SevenNet-0 (machine-learned potential) gives cubic Ga4AsBi3 (space group P-43m) a lowest ω_opt(Γ) (< 0 if imaginary) of 48.33 1/cm. r2SCAN+D3(BJ) predicts that Y3Au2Ga (space group P4/mmm) has a formation energy per atom of -0.86 eV atom⁻¹. DFT-PBEsol gives rhombohedral Cs4BeSb2 (space group R-3m) a reciprocal of the direction-averaged inverse hole effective mass of 1.139 m0, an arithmetic mean of the Voigt and Reuss shear moduli of 4.90 GPa, a Hill-averaged Young's modulus of 12.91 GPa, an elastic stiffness c11 of 18.95 GPa and an elastic stiffness c12 of 9.16 GPa. AM05 predicts that InGa3N4 (space group Pmm2) has a theoretical bandgap energy of 0.94 eV. In the lab, In0.25Ga0.75N (alloy, wurtzite, P63mc) shows a band gap of 2.71 eV (film, spectroscopic ellipsometry). DFT-r2SCAN predicts that InGa2AsSb2 (space group P3m1) (-4.5% biaxial strain in the (10-10) plane) has a lowest ω_opt(Γ) (< 0 if imaginary) of 29.03 1/cm. optB88-vdW gives trigonal ZrWS3Te (space group P3m1) a theoretical bandgap energy of 0.00 eV. DFT-PBEsol gives AlB2-type TaB2 (space group P6/mmm) ((10-10) biaxial strain, ε = +2.4%) an average volume per atom of 9.4 Å³/atom. Experimentally, unstrained TaB2 (P6/mmm) has a volume of 8.81 Å³/atom (diffraction). DFT-r2SCAN gives orthorhombic AuCu2Al (space group Pmmm) a formation energy per atom of -0.19 eV atom⁻¹.